With DFT-r2SCAN, we obtain for Ni3In (P63/mmc) (+4.5% biaxial strain in the (11-20) plane) an atomic volume of 13 Å³ per atom.
Calculations on TiPSe (#71) with HISS+SOC yield a theoretical bandgap of 0.0 eV.
Calculations on Cd2Hg2ZnSe5 (Imm2) with MS-PBEl yield an E_f of -0.4 eV per atom.
Calculations on Na2Ni3 (C2/m) with DFT-r2SCAN yield an electronic density of states near the Fermi level (within about 0.4 eV) of 0.616 states/eV per atom, a spin polarization P close to the Fermi level of -56.97 % and a largest single-site spin moment (m_max) of 0.814 Bohr magnetons.
Calculations on ZrTaNb2 (#225) with LDA (VWN) yield an electronic density of states near the Fermi level (within about 0.2 eV) of 1.768 states/eV per atom and a Fermi velocity averaged over the Fermi surface of 4.333 10⁵ m/s.
With DFT-HSE06, we obtain for SnO2 (P6322) an E_f of -1.3 eV per atom. In the lab, SnO2 (tetragonal, P42/mnm) shows a formation enthalpy of -580.7 kJ/mol (298 K).
With HISS, we obtain for CsOsF6 (#166) (remark: without LO-TO splitting) a highest optical phonon frequency at Γ of 715 cm⁻¹.
With SOGGA, we obtain for InGaSb2 (P-4m2) (+3.6% shear strain between [110] and [001]) an E(ε) − E(0) of 3.630 meV/atom and a stress in shear of 1.069 GPa.
With PET-MAD-S 1.6 (machine-learned potential), we obtain for ordered K1.5Na0.5N2F (#8) a bulk modulus of 28 GPa.
Calculations on α-PbO2-type GeO2 (#60) (+1.5% biaxial strain parallel to (001)) with LAK yield an atomic volume of 9 Å³ per atom. When unstrained GeO2 (P42/mnm) is measured, the volume is 9.21 Å³/atom (diffraction).
With DFT-PBEsol, we obtain for Rb2NaInF6 (I4/m) (+3.6% biaxial strain in the (110) plane, other dimensions held) a mean distance to the closest neighbouring atom of 2.297 Å, a shortest In–X distance (X in the first shell) of 2.085 Å and a maximum distance from In to its first-shell neighbors of 2.102 Å.
With DFT-HSE06, we obtain for ordered Hg0.4Zn0.6S0.4Te0.6 (#44) an E_f of -0.5 eV per atom.